Task: estimate the GGA-PBE result for PbSnGe2 (P3m1, no. 156).
Answer: N(E) within ~0.4 eV of E_F 0.146 states/eV per atom

Q: What does GGA-PBE give for SnSSe (R3m, no. 160) (uniaxially strained by -1.6% along [1-100])?
A: The strain energy per atom is 1.233 meV per atom and the uniaxial stress (+ tensile, − compressive) is -0.924 GPa.

Q: What does PW91 give for cadmoselite (CdSe)?
A: The average volume per atom is 29.5 Å3/atom.
In the lab, CdSe (P63mc) shows a volume of 28.05 Å³/atom (diffraction).

Task: estimate the MS2 result for GaAl3B2P6 (Cm, no. 8).
Answer: calculated energy gap 1.15 eV